crystal & symmetry & system & theory & remark & result & measured \\
\hline
orthorhombic Cu3Co & Immm & - & MACE-MPA-0 (machine-learned potential) & without LO-TO splitting & top optical phonon 245 cm⁻¹ & - \\
trigonal Mn3NbIn8 & P3m1 & at 10 GPa & SOGGA & - & density of states within about 0.4 eV of the Fermi level 0.473 states/eV per atom; spin polarisation near the Fermi level -13.57 %; largest spin moment on one atom 3.721 μB & - \\
tetragonal NbAs & I41md & - & mBEEF & - & volume 17.0 Å³ per atom & volume = 17.39 Å³/atom (diffraction) \\
ScPt5Sb & P4/mmm & - & LAK & - & computed band gap 0.00 eV & - \\
hexagonal Pd2Se & P63/mmc & on the lattice of Pd2Te & M11-L & - & computed band gap 0.00 eV & unstrained Pd2Se (phase not stated): band gap = 0 eV (a metal, no gap) \\
cubic NbInF3 & Pm-3m & - & HSE06 & - & volume 15.9 Å³ per atom & - \\
Mo3InC2 & P63/mmc & - & PET-OMat-S (machine-learned potential) & - & volume 13.3 Å³ per atom & - \\
tetragonal Sr2Ti2As2OF2 & I4/mmm & on the lattice of Sr2Ti2Sb2OF2 & PBEsol & - & density of states within about 0.2 eV of the Fermi level 0.400 states/eV per atom & - \\
β-U3O8 & - & - & BEEF-vdW & doubtful: so small a gap may close between the k-points & computed band gap 0.03 eV & U3O8 (Amm2): band gap = 1.89 eV (film, UV-vis spectroscopy) \\
CoNiCu3 & Fmm2 & Fmm2 order & PET-OMat-S (machine-learned potential) & - & volume 11.4 Å³ per atom & - \\
trigonal Cd2Hg6S5Te3 & P3m1 & - & PET-MAD-S 1.6 (machine-learned potential) & - & volume 29.3 Å³ per atom & - \\
monoclinic Zr4TiSe5 & C2/m & - & r2SCAN & - & density of states within about 0.2 eV of the Fermi level 0.505 states/eV per atom & - \\
Au3Cu2 & R-3m & - & LDA & - & density of states within about 0.2 eV of the Fermi level 0.306 states/eV per atom & - \\
Pd6CoAl2 & Fmmm & - & r²SCAN+rVV10 & not the ground state & volume 14.0 Å³ per atom & - \\
tetragonal V3NbRu2 & P4/mmm & - & PBEsol & - & density 8.991 g/cm³; mean distance to the nearest neighbour 2.608 Å; lattice constant a 3.007 Å; lattice constant c 9.148 Å; mean distance from the Ru site to its 14 nearest neighbours 2.778 Å & - \\
trigonal In2PAs & P-3m1 & P-3m1 order with 25% unlike pairs & SCAN+rVV10 & - & density of states within about 0.4 eV of the Fermi level 0.345 states/eV per atom & - \\
monoclinic Ge8Bi2AsP3 & Pm & on the lattice of Sn8Bi2AsP3 & r²SCAN+rVV10 & - & density of states within about 0.4 eV of the Fermi level 0.315 states/eV per atom & - \\
La2NP & P4/nmm & - & SevenNet-0 (machine-learned potential) & - & lowest optical phonon at the zone centre (negative if imaginary) 18.24 cm⁻¹ & - \\
monoclinic HfZr5N5 & C2/m & - & LDA & - & density of states within about 0.4 eV of the Fermi level 0.384 states/eV per atom & - \\
Zr3CrSe6 & R-3 & - & HSE06 & - & computed band gap 0.00 eV & - \\
AlPSnS & P3m1 & - & r²SCAN+D3(BJ) & - & energy of formation -0.48 eV per atom & - \\
hexagonal TiPt7 & P-6m2 & - & PET-OMat-S (machine-learned potential) & - & shear modulus (Hill average) 62.42 GPa; Young's modulus (Hill average) 172.1 GPa; elastic constant C11 325.5 GPa; elastic constant C12 199.5 GPa; elastic constant C13 179.9 GPa; elastic constant C33 349.4 GPa & - \\
trigonal KAgPtF6 & P312 & - & PBEsol & - & bulk modulus 24 GPa & - \\
monoclinic CrPd2 & P21/m & -1.2% biaxial strain in the (001) plane & r2SCAN & - & net moment 0.00 μB per atom & - \\